Formula	Symmetry	System	experiment	Method	Result
orthorhombic Ni₅LaGe₂	Immm	-	-	r2SCAN	ΔE_f -0.38 eV per atom
cubic RuTi₂Li	Fm-3m	-	-	r2SCAN	ΔE_f -0.28 eV per atom
TiMoC2	C2/m	-	-	r2SCAN	ΔE_f -0.50 eV per atom
In₂Ni₃S₂ shandite	-	-	-	r2SCAN	mass per unit volume 6.94 g cm⁻³; energy above the lowest-energy combination of other phases -66 meV per atom; cohesive energy E_c 4.01 eV per atom; density of states at the Fermi level 0.42 per eV per atom
KCoMn2O6	P-1	-	-	r2SCAN+U	cell volume per atom 11.3 Å^3/atom
cubic Be₂Si	Fm-3m	-	-	PBEsol	elastic shear modulus 48 GPa; elastic modulus (E) 125 GPa
tetragonal InMg₄LiSi	P4/mmm	-	-	r2SCAN	mass per unit volume 2.83 g cm⁻³; energy above the lowest-energy combination of other phases 44 meV per atom; cohesive energy E_c 2.38 eV per atom; density of states at the Fermi level 0.20 per eV per atom
tetragonal Ga₂LiGe₂(112) surface	I-42d	alternative termination	-	r2SCAN	surface energy γ 0.65 J/m2
hexagonal NiCo₃(10-10) surface	P6₃/mmc	-	-	r2SCAN	workfunction 4.76 eV
Y2Pt2O7	Fd-3m	temperature: 300	-	Boltzmann equation in r2SCAN	lattice thermal conductivity (κ_xx + κ_yy + κ_zz)/3 at 300 K in r2SCAN 21.0 W m-1 K-1; 300 K lattice thermal conductivity (LTC) in the lowest-κ direction from r2SCAN Boltzmann transport calculations 20.99 W m-1 K-1; lattice thermal conductivity anisotropy ratio κ_max/κ_min at 300 K (BTE, r2SCAN) 1.00; average phonon linewidth-to-frequency ratio at 300 K from the Boltzmann transport equation with r2SCAN 1.30 %; wave-like tunneling fraction of the lattice thermal conductivity at 300 K from the Boltzmann transport equation with r2SCAN 3.00 %
tetragonal Pt₅Ru	P4/mmm	-	-	r2SCAN, with independent particles	193 nm k value of the film 1.42; optical constant n of the film at a wavelength of 193 nm 1.17
tetragonal SnCa₄Te₅	I4/m	-	-	HSE06	calculated energy gap 1.66 eV
tetragonal ordered SnSb₀.₅As₁.₅	I4/mmm	-	-	r2SCAN+rVV10	magnetic moment per atom 0.00 μB/atom
A7 P	R-3m	-	P (white, I-43m): Grüneisen parameter 1.28 (293 K, from expansion), linear thermal expansion coefficient 125 10⁻⁶/K (273 to 373 K)	r2SCAN+rVV10, quasi-harmonic to first order	linear thermal expansivity α averaged from 300 K to 1000 K using the r2SCAN meta-GGA 14.3 ppm/°C; α_V B_T (300 K, r²SCAN) 2.13 MPa/K; r2SCAN Grüneisen parameter γ at 300 K 0.94; average linear CTE at 300 K (r2SCAN) 13.6 ppm/°C
cubic TaZr₃C₄	Pm-3m	-	-	r2SCAN	cell volume per atom 12.5 Å^3/atom
Ag2InGaTe4	I-4	-	AgGa0.5In0.5Te2 (alloy, I-42d): band gap 1.12 eV (film, 295 K, optical absorption edge)	r2SCAN+rVV10	calculated energy gap 0.69 eV